Computed values

1. Mo3Se4Te2 in Cm: rVV10 atomic volume 23.1 Å^3/atom
2. zircon gadolinium vanadate: r²SCAN atomic volume 13.7 Å^3/atom [lab value: volume = 13.63 Å³/atom (diffraction)]
3. BaAgSbSe3 in P21/m: MS1 atomic volume 28.6 Å^3/atom
4. AlGaSe4Tl2 in I-42m: HSE06 atomic volume 26.8 Å^3/atom
5. CuSb in P2_1/m: GGA-PBEsol atomic volume 18.3 Å^3/atom
6. AlGaP2 in P2/m: GGA-PBEsol atomic volume 20.6 Å^3/atom
7. AsLi6P in Amm2: r²SCAN atomic volume 15.2 Å^3/atom
8. CaMgSc2Zn4 in R-3m: r²SCAN atomic volume 19.3 Å^3/atom
9. AgCuF6 in R-3: r²SCAN atomic volume 12.5 Å^3/atom
10. ZrSnO4 in I-4m2: rigid-ion Morse (force field) (remark: doubtful: it relaxed to a cell whose proportions differ from the given one's by over 8%) atomic volume 13.8 Å^3/atom
11. Hf4SeTe3 in C2: r²SCAN atomic volume 22.4 Å^3/atom
12. AgBiBrCs2I5 in I4mm: PET-MAD-S 1.6 (machine-learned potential) atomic volume 42.9 Å^3/atom
13. Pb5S4Se in I4/m: GGA-PBEsol atomic volume 26.3 Å^3/atom
14. AgBSe2 in I-42d: MS1 atomic volume 19.1 Å^3/atom
15. CuNiRu in Imm2: GGA-PBEsol atomic volume 11.8 Å^3/atom
16. Co3GaSc2 in P6_3/mmc: GGA-PBEsol atomic volume 13.6 Å^3/atom